TiSiC2 [P63mc], +3% biaxial strain in the (0001) plane by LDA -> average volume per atom 11.8 Å^3/atom
orthorhombic B1 Ni1 Si2 Ti5 [Amm2] by PBE -> density of states within about 0.2 eV of the Fermi energy 0.929 states/eV per atom
tetragonal Au1 In1 [P4/mmm], started as P4/mmm by PBEsol -> density of states within about 0.2 eV of the Fermi energy 0.282 states/eV per atom, avg. Fermi velocity vF 12.38 10⁵ m/s, Hill shear modulus 18.40 GPa, isotropic Young's modulus in the Voigt–Reuss–Hill (VRH) scheme 52.14 GPa, c11 116.8 GPa, c12 97.22 GPa
orthorhombic ordered Hf0.5Ti0.5O2 [Cmmm] by r2SCAN -> E_form -3.51 eV per atom; vs measured: HfTiO4 (orthorhombic alpha-PbO2 type, disordered, Pbcn): formation enthalpy -2034 kJ/mol (powder, 298 K, oxide-melt solution calorimetry with tabulated oxide enthalpies)
Li2TaNbO6 [R3] by PBE -> cell length a 5.250 Å, cell parameter along the c axis 14.45 Å, calculated density 5.541 g cm⁻³, avg. NN distance rNN 1.960 Å, d_min(Li–first shell) 2.139 Å, maximum first-shell bond length around lithium 2.337 Å
thortveitite-type In2Ge2O7 [C2/m], -2.4% uniaxial strain along [001] by PBEsol -> calculated smallest direct gap 2.003 eV; vs measured: unstrained In2Ge2O7 (C2/m): band gap 4.43 eV
orthorhombic Mg1 O5 Ti2 [Pmmn] by PBE -> average volume per atom 12.5 Å^3/atom; vs measured: Mg1 O5 Ti2 (Cmcm): volume 11.37 Å³/atom (diffraction)
trigonal La2 O6 Sc1 Y1 [P3m1] by MACE-MPA-0 (machine-learned potential) -> c11 141.5 GPa, c12 167.2 GPa, c13 78.90 GPa, c33 136.3 GPa, c44 30.61 GPa
orthorhombic ordered Sn0.125Ge0.875 [Pmm2], +1.6% biaxial strain in the (001) plane by PBE -> maximum first-shell bond length around tin 2.827 Å, strain along the (001) plane normal -0.794 %
tetragonal Cs1 Li1 N2 Sn1 [P-4m2], +0.5% biaxial strain in the (001) plane by r2SCAN -> calculated smallest direct gap 1.128 eV
tetragonal Ta1 Te4 [P4/mcc], -1.2% biaxial strain in the (001) plane by PET-MAD-S 1.6 (machine-learned potential) -> E_strained − E_unstrained 2.266 meV per atom, average in-plane stress (σxx + σyy)/2 (tensile > 0) -1.023 GPa
geikielite (MgTiO3) [R-3] by r2SCAN -> average volume per atom 10.2 Å^3/atom; vs measured: volume 10.25 Å³/atom (diffraction)
2H-CuGaO2 [P63/mmc], -1% biaxial strain in the (0001) plane by WC -> lowest Γ-point phonon frequency excluding acoustic modes (imaginary reported as negative) 44.16 cm-1
orthorhombic Al1 As3 B2 [Fmm2] by LDA -> E_form 0.47 eV per atom
tetragonal O3 Sr1 Zr1 [P4/mbm] by rigid-ion Morse (force field) -> compression modulus 163 GPa; vs measured: O3 Sr1 Zr1 (Pnma): bulk modulus 157 GPa (powder, quoted from McKnight et al. and Knight and Bull)
tetragonal Ge2 Pt3 Si1 Ti3 [I-4m2], +3% biaxial strain in the (001) plane by PET-OMAD-S (machine-learned potential) -> E_strained − E_unstrained 18.00 meV per atom, average in-plane stress (σxx + σyy)/2 (tensile > 0) 5.739 GPa
orthorhombic Au1 N3 Si2 [Cmc21], -1.2% biaxial strain in the (100) plane by PET-OMat-S+D3(BJ) (machine-learned potential) -> average volume per atom 10.9 Å^3/atom
LiCo2O4 [Imma] by PET-OMat-S (machine-learned potential) -> average volume per atom 9.4 Å^3/atom
cubic PbF2, +3% biaxial strain in the (111) plane, other dimensions held by LDA -> E_strained − E_unstrained 16.02 meV per atom, average in-plane stress (σxx + σyy)/2 (tensile > 0) 4.925 GPa
CdZn3O4 [Amm2] by SevenNet-l3i5 (machine-learned potential) -> Hill shear modulus 26.17 GPa, isotropic Young's modulus in the Voigt–Reuss–Hill (VRH) scheme 72.65 GPa, polycrystalline Poisson's ratio ν (Hill average) 0.388, longitudinal sound speed in the polycrystalline material 5.110 km s⁻¹, speed of sound (shear waves, polycrystal) 2.186 km s⁻¹, Debye temperature ΘD from the average sound velocity 304.3 K
cubic Cs1 O1 Rb1 [F-43m], -1% biaxial strain in the (001) plane by PBEsol -> average volume per atom 26.8 Å^3/atom
cubic S2 Ti1 [Pa-3] by PBE+D3(BJ) -> calculated band-gap energy 0.00 eV; vs measured: S2 Ti1 (P-3m1): band gap 0.2 eV (approximate, degenerate semiconductor)
orthorhombic As1 In1 S2 Te1 [Imm2] by PBEsol -> calculated band-gap energy 0.18 eV
monoclinic B3 Co4 [C2/c], -1.5% uniaxial strain along [010] by PBEsol -> density of states within about 0.4 eV of the Fermi energy 0.922 states/eV per atom, spin polarisation in the vicinity of the Fermi level -20.19 %, largest on-site spin moment 0.287 μB, E_strained − E_unstrained 1.701 meV per atom, uniaxial stress σ (positive in tension) -4.418 GPa